* HfCrO₄ (space group P2₁/c): PBE+U largest atomic spin magnetic moment 2.130 μ_B
* m-zirconium dioxide, (001) biaxial strain, ε = +0.75%: MACE-MPA-0 (machine-learned potential) total energy per atom referenced to zero strain 1.479 meV per atom, ⟨σ_∥⟩ (tension positive) 2.517 GPa
* NaAgF₂ (space group P3m1): r²SCAN theoretical band gap E_g 1.06 eV
* silicon (space group Ia3̄): LDA (remark: doubtful) polycrystalline shear modulus in the Voigt-Reuss-Hill approximation 66.72 GPa, modulus of elasticity (Hill average) 161.2 GPa, Poisson's ratio (Hill) 0.208, Vickers hardness H_V from an empirical formula 10.07 GPa, longitudinal wave velocity of the polycrystalline aggregate 8.356 km/s, transverse elastic wave velocity in the polycrystal 5.073 km/s; vs experiment: Si (Fd-3m): shear modulus 64.1 GPa, Young's modulus 160 GPa (roughly), Poisson's ratio 0.22 (298 K), Vickers hardness 12 GPa, longitudinal speed of sound 8429 m/s, or 8.429 km/s, transverse speed of sound 5.33 km/s
* Zn₂GeSiN₄ (space group P2₁): GGA-PBE volume per atom 11.1 Å^3/atom
* CdMnZnTe₃ (space group Imm2): GGA-PBEsol a 4.424 Å, lattice constant b 4.434 Å, unit-cell parameter c 18.81 Å, mass density 5.541 g cm⁻³, avg. NN distance r_NN 2.687 Å
* Ta₃NbS₇Se (space group P3m1): PBE+D3(BJ) K_0 55 GPa
* Ag₁₁CuSn₄ (space group Pm), (001) biaxial strain, ε = -2%: SevenNet-0 (machine-learned potential) total energy per atom referenced to zero strain 2.555 meV per atom, ⟨σ_∥⟩ (tension positive) -1.029 GPa
* Pb₃ZrTi₂O₉ (space group Pmm2), (001) in-plane biaxial strain of +1.6%, no out-of-plane cell relaxation: PET-OMat-S (machine-learned potential) total energy per atom referenced to zero strain 5.685 meV per atom, ⟨σ_∥⟩ (tension positive) 3.834 GPa
* Hf₂Ti₃NbN₆ (space group C2/m), (001) biaxial strain, ε = -2%: PET-MAD-S 1.6 (machine-learned potential) total energy per atom referenced to zero strain 14.57 meV per atom, ⟨σ_∥⟩ (tension positive) -11.57 GPa
* KScZr₂O₆ (space group Amm2): GGA-PBEsol m_e* 1.45 m0
* Pb₃SnNb₂O₉ (space group P4/mmm), using the Pb₃SnTi₂O₉ cell parameters: vdW-DF2 density of states within about 0.4 eV of the Fermi energy 0.271 states/eV per atom
* CdSbAlS₄ (space group I4̄): GGA-PBEsol hole effective mass (harmonic mean over directions) 0.759 m0
* Fe₅Co₂PtNi₂ (space group P4mm): r²SCAN total magnetic moment per atom 2.08 μ_B/atom
* SrBiO₂I (space group Cmcm), under uniaxial strain of -1.5% in the [100] direction: PBEsol+D3 volume per atom 21.8 Å^3/atom; vs experiment: unstrained SrBiO2I (Cmcm): volume 22.80 Å³/atom (diffraction)
* W₂CoAl₅ (space group P4/mmm): LDA density of states within about 0.2 eV of the Fermi energy 0.456 states/eV per atom, spin polarisation of the electronic states near the Fermi level -50.40 %, largest atomic spin magnetic moment 1.162 μ_B
* Ga₂S₂Te (space group I4/mmm): r²SCAN E_form -0.03 eV atom⁻¹
* GaAlP₂ (space group P3m1), P3m1 configuration, 25% heteroatomic pairs: PBE+D3(BJ) (remark: doubtful: it includes the strain energy of another functional's geometry) energy per atom referenced to the P3m1-ordered phase with 38% unlike pairs -0.646 meV per atom
* Ba2TiSnO6 (space group P4/mmm), +2.4% uniaxial strain along [001], other dimensions held: GGA-PBE (remark: doubtful) hole effective mass (harmonic mean over directions) 1.363 m0
* Zr₃Ti₃In₂C₂ (space group P4mm): GGA-PBEsol (remark: doubtful: it includes the strain energy of another functional's geometry) relative energy E_rel (reference: P4̄m2 ordering) 5.755 meV per atom
* HfWCoSi₂ (space group I4̄m2), (001) biaxial strain, ε = +1.5%: GGA-PBEsol a 3.782 Å, unit-cell parameter c 10.45 Å, mass density 10.61 g cm⁻³, avg. NN distance r_NN 2.450 Å, min. W–1NN distance 2.399 Å, longest W bond length in the first coordination shell 2.674 Å
* indium(I) bromide (space group Cmcm), ε = +2% along [100], all other strain components zero: rev-vdW-DF2 lowest ω_opt(Γ) (< 0 if imaginary) 22.58 cm-1
* trigonal BaSi2 (space group P-3m1), +1.5% shear strain between [11-20] and [0001]: GGA-PBE (remark: without LO-TO splitting) highest-frequency Γ mode without LO–TO splitting 392 cm-1; vs experiment: BaSi2 (orthorhombic, Pnma): highest zone-centre phonon 486 cm⁻¹ (film, Raman microscopy)
* CoCu₂ (space group I4/mmm): GGA-PBE density of states within about 0.2 eV of the Fermi energy 0.824 states/eV per atom, average v_F 3.510 10⁵ m/s, spin polarisation of the electronic states near the Fermi level -62.68 %, largest atomic spin magnetic moment 1.649 μ_B
* B₂NP (space group P6̄m2): rev-vdW-DF2 elastic constant C44 8.55 GPa, Poisson's ratio (Hill) 0.294
* Ta2MoC3 (space group I4/mmm): PET-OMat-S (machine-learned potential) lowest ω_opt(Γ) (< 0 if imaginary) 108.9 cm-1
* copper gallium oxide (space group P3m1), at 4 GPa: RPBE+D3 (remark: doubtful: the run may have ended in a false, metastable or unconverged electronic or spin state) total magnetic moment per atom 0.00 μ_B/atom
* InAl2 (space group P-3m1): GGA-PBE density of states within about 0.2 eV of the Fermi energy 0.428 states/eV per atom, average v_F 13.61 10⁵ m/s, polycrystalline shear modulus in the Voigt-Reuss-Hill approximation 6.15 GPa, modulus of elasticity (Hill average) 17.75 GPa, elastic constant C11 77.52 GPa, elastic constant C12 47.17 GPa
* ScAlBi₂ (space group R3m): PET-OMat-S (machine-learned potential) E_form 0.00 eV atom⁻¹
* InGaAlAs₃ (space group P3m1), using the InGaAlP₃ cell parameters: GGA-PBEsol avg. NN distance r_NN 2.391 Å, mean bond length between the As site and its 4 nearest neighbours 2.426 Å
* Ti₂GeO₆ (space group C222): GGA-PBEsol volume per atom 18.8 Å^3/atom
* bismuth antimonate (space group P4̄m2), at 15 GPa: PW91 density of states within about 0.2 eV of the Fermi energy 0.145 states/eV per atom